Ba3TiS5 (space group I4/mcm); r2SCAN; volume: 27.9 Å³/atom; vs expt.: volume = 27.40 Å³/atom (diffraction)
orthorhombic Y2ZrO5 (space group Cmc2_1); r2SCAN; volume: 15.7 Å³/atom
Ni12Ga3Sn (space group P4/mmm); r2SCAN; volume: 11.4 Å³/atom
orthorhombic Dy3NiSn3 (space group Imm2); r2SCAN; volume: 25.2 Å³/atom